WTaN2 [Pc, #7] | HISS | V/N: 10 Å^3/atom
Ag5Pd4 [I4/mmm, #139] | GGA-PBEsol | V/N: 16 Å^3/atom
Nb5Co4Ru2Pt [Imm2] | GGA-PBEsol | V/N: 14 Å^3/atom
ScIrO4 [P21/c] | GGA-PBEsol | V/N: 11 Å^3/atom
Al4Co3 [C2/m, #12] | PET-OMat-S (machine-learned potential) | V/N: 13 Å^3/atom
GaAlPtRh2IrMn2 [I2_12_12_1, #24] | SevenNet-0 (machine-learned potential) | V/N: 14 Å^3/atom
TaHfN [P4/nmm, #129] | SG4 | V/N: 14 Å^3/atom
CoIr2Sc [C2/m, #12] | r²SCAN+rVV10 | V/N: 14 Å^3/atom
AlAu4Mg2Sr [R-3m, #166] | MACE-MPA-0 (machine-learned potential) | V/N: 21 Å^3/atom
NpNa4O5 [I4/m, #87] | MACE-MPA-0 (machine-learned potential) | V/N: 14 Å^3/atom; vs measured: volume = 13.10 Å³/atom (298 K, diffraction)
ordered Rb0.5Cs0.5Au2As0.25P0.75 [C222, #21] | GGA-PBEsol | V/N: 32 Å^3/atom
Sc4FeRuPd2 [P4/mmm] | GGA-PBEsol | V/N: 16 Å^3/atom
FePt2Ni8 [C2/m] | r²SCAN | V/N: 12 Å^3/atom
K2MgH3F [Immm] | r²SCAN | V/N: 16 Å^3/atom
Mo2PbCaO8 [I-4, #82] | r²SCAN | V/N: 14 Å^3/atom
Al6As5N [P31m, #157] | GGA-PBEsol | V/N: 20 Å^3/atom
CsCl-type TlSm | GGA-PBEsol | V/N: 29 Å^3/atom; vs measured: volume = 28.09 Å³/atom (diffraction)
Mg2Ra2SbPH2 [Pm, #6] | HSE | V/N: 25 Å^3/atom
W6Mo2Nb2Ta [Cm, #8] | GGA-PBEsol | V/N: 16 Å^3/atom
Bi2AuPt [R-3m, #166] | PET-OMAD-S (machine-learned potential) (remark: doubtful: it relaxed to a cell whose proportions differ from the given one's by over 8%) | V/N: 24 Å^3/atom
Bi2SnAs [C2/m, #12] | GGA-PBEsol | V/N: 28 Å^3/atom
epsilon-Ag3Sn [Pmmn] | GGA-PBEsol | V/N: 18 Å^3/atom; vs measured: volume = 18.49 Å³/atom (diffraction)
SnRhIrLaP [P4/nmm, #129] | r²SCAN+SOC | V/N: 19 Å^3/atom
MnCo4Ni4 [I4/mmm] | GGA-PBEsol | V/N: 11 Å^3/atom